TiIr2PdSi4 (Pm), on the lattice of TiIr2NiSi4 / r²SCAN+rVV10 / density of states within about 0.2 eV of the Fermi level 0.364 states/eV per atom
orthorhombic gold dioxide (Cmcm), +3% biaxial strain in the (001) plane / PBE+D3(BJ) / density of states within about 0.2 eV of the Fermi level 0.771 states/eV per atom / energy relative to the unstrained cell 13.01 meV/atom / mean in-plane stress, positive in tension 5.137 GPa
orthorhombic FeCoPdCu (Pmmm) / BLYP / density of states within about 0.2 eV of the Fermi level 0.809 states/eV per atom / mean Fermi velocity 2.896 10⁵ m/s / spin polarisation near the Fermi level -63.50 % / largest spin moment on one atom 2.916 μB
cubic manganese arsenide (F-43m) / DFT (LDA) / density of states within about 0.2 eV of the Fermi level 1.183 states/eV per atom / mean Fermi velocity 3.353 10⁵ m/s / spin polarisation near the Fermi level -31.13 % / largest spin moment on one atom 2.509 μB / energy relative to the Pnma structure 743.0 meV/atom [expt.: MnAs (NiAs type, P63/mmc): ordered moment 3.4 μB (for Mn)]
cubic FeCoCuPb (F-43m) / DFT-PBEsol (remark: doubtful) / density of states within about 0.2 eV of the Fermi level 0.446 states/eV per atom / spin polarisation near the Fermi level -16.44 %
hexagonal VReSe4 (P-6m2) / r²SCAN+rVV10 / density of states within about 0.2 eV of the Fermi level 0.532 states/eV per atom / spin polarisation near the Fermi level 5.10 % / largest spin moment on one atom 0.842 μB
tetragonal La2RuAlO6 (P4/mmm) / DFT-PBE / density of states within about 0.2 eV of the Fermi level 0.358 states/eV per atom
LuTaS2Se2, atomically thin sheet, +0.5% biaxial strain in its plane / WC / density of states within about 0.2 eV of the Fermi level 0.130 states/eV per atom
rhombohedral HfTaC2 (R-3m) / rev-vdW-DF2 / density of states within about 0.2 eV of the Fermi level 0.280 states/eV per atom / mean Fermi velocity 7.475 10⁵ m/s
hexagonal BaPt5 (P6/mmm), -1% biaxial strain in the (0001) plane / DFT (r2SCAN) / density of states within about 0.2 eV of the Fermi level 0.567 states/eV per atom / energy relative to the unstrained cell 3.047 meV/atom / mean in-plane stress, positive in tension -2.357 GPa
hexagonal WNbCo6 (P-6m2) / DFT-PBEsol / density of states within about 0.2 eV of the Fermi level 0.969 states/eV per atom / largest spin moment on one atom 0.000 μB
hexagonal WC (P-6m2) / PBE+SOC / density of states within about 0.2 eV of the Fermi level 0.154 states/eV per atom / mean Fermi velocity 4.644 10⁵ m/s
orthorhombic Cu2C (Pnnm) / DFT (r2SCAN) / density of states within about 0.2 eV of the Fermi level 0.451 states/eV per atom
hexagonal BaVSe3 (P63/mmc) / DFT (r2SCAN) / density of states within about 0.2 eV of the Fermi level 0.523 states/eV per atom / spin polarisation near the Fermi level 83.70 % / largest spin moment on one atom 1.541 μB
trigonal TaSi3C2Ge2 (P3m1) / DFT (LDA) / density of states within about 0.2 eV of the Fermi level 0.361 states/eV per atom
rhombohedral tricobalt tellurate (R3) / DFT-PBEsol (remark: not the ground state) / density of states within about 0.2 eV of the Fermi level 0.921 states/eV per atom / spin polarisation near the Fermi level -89.31 % / largest spin moment on one atom 2.478 μB [expt.: ordered moment 2.87 μB (for Co, 1.5 K, neutron powder diffraction)]